AlAuGeSe4 (space group #5); at 0 K, r2SCAN; largest clamped electro-optic coefficient: 2.99 pm/V; max. n³r^S/ε (ε parallel to the field): 6.28 pm/V; clamped n³r along the optimal direction: 38.1 pm/V
Ni6SiTe2 (space group #107); r2SCAN meta-GGA; width of the hyperbolic energy window: 0.00 eV; chroma C*: 12; L*: 80; a* (+ red, − green): 0.00; yellowness (b*): 12; lowest of the three principal plasma energies: 2.20 eV
Si3Y2Zn (space group #187); DFT (PBEsol); magnetic moment: 0.00 μB per atom
PdSeSi (space group #29); r2SCAN+rVV10; total (electronic + ionic) dielectric constant: 27.5
ClK3O (space group #221); a calculation of effective masses (r2SCAN on HSE06's structure, without spin-orbit coupling); smallest principal effective mass of holes: 1.87 m0; maximum eigenvalue of the hole effective-mass tensor: 1.87 m0; energy separation to the next band at the valence band maximum: 0.00 eV; minimum energy separation to the next conduction band for states near the CBM: 1.88 eV; minimum splitting between the top two valence bands near the VBM: 0.00 eV; larger of mean m_e* and mean m_h* at the r²SCAN level: 1.87 m0
γ-diindium trisulfide; r2SCAN+rVV10 (remark: without LO-TO splitting); ω_max(Γ): 299 cm^-1; vs experiment: In2S3 (beta, I41/amd): highest zone-centre phonon 368 cm⁻¹ (300 K, Raman)
LiCaSb (space group Pnma); r2SCAN+rVV10; E_f: -1.11 eV/atom
SeO2 (selenious anhydride) (space group #26); r2SCAN meta-GGA; d_h: 26.1 pC/N; minimum principal strain per unit electric field along the polar axis: 1.7 pC/N; largest shear component of the piezoelectric tensor d_ij: 96.8 pC/N; highest piezoelectric coupling k² for thickness-shear vibration: 34.5 %
Br2Li2OSr (space group #36); r2SCAN meta-GGA; mean atomic volume: 22.9 A^3/atom
Ag2HgI4 (silver mercuric iodide) (space group #82); at 0 K, r2SCAN+rVV10; largest clamped electro-optic coefficient: 14.41 pm/V; largest n³r at constant strain: 172.8 pm/V; clamped n³r/ε in the optimal direction (ε parallel to the applied field): 19.43 pm/V
LuIr2 (space group Fd-3m); r2SCAN meta-GGA; E_f: -0.88 eV/atom
CsO6UV (space group #14); r2SCAN+rVV10; magnetic moment: 0.00 μB per atom